[r2SCAN+rVV10] YSc₂In₂N₅ [No. 63] (remark: doubtful: it includes the strain energy of another functional's geometry): energy relative to the ordered I4mm structure = 3.044 meV per atom
[DFT (PBE)] TiNiSi₄ [No. 38], at 8 GPa: volume = 12.7 Å³ per atom
[DFT (PBEsol)] TaSi₂C₃ [No. 8]: theoretical density = 6.233 g/cm3, ⟨d_NN⟩ = 1.798 angstrom, unit-cell parameter a = 19.49 angstrom, cell length b = 2.618 angstrom, c-axis length = 5.981 angstrom, β angle of the conventional unit cell = 107.5 deg
[r2SCAN meta-GGA] Na4HgVO5 [Cmcm]: maximum atom-resolved spin moment = 0.860 Bohr magnetons
[DFT (PBEsol)] TaNbO₅ [No. 6]: minimum first-shell coordination distance d_min of Ta = 1.927 angstrom, d_max from Ta to its first coordination shell = 2.160 angstrom
[DFT (PBE)] CdRuPSb [No. 160], on the lattice of CdRuPAs: mean density of states in a window of roughly ±0.2 eV centred on E_F = 0.613 states/eV per atom, mean Fermi velocity ⟨v_F⟩ = 5.215 10⁵ m/s
[DFT (PBEsol)] CeC₃O₆H₃ [No. 160], -1% biaxial strain in the (0001) plane: volume = 10.1 Å³ per atom [experiment: unstrained CeC3O6H3 (R3m): volume = 10.49 Å³/atom (296 K, diffraction)]
[DFT (PBEsol)] ordered Sn₀.₂₅Ge₀.₇₅O₂ [No. 3], -1% uniaxial strain along [001]: total (electronic + ionic) dielectric constant = 14.7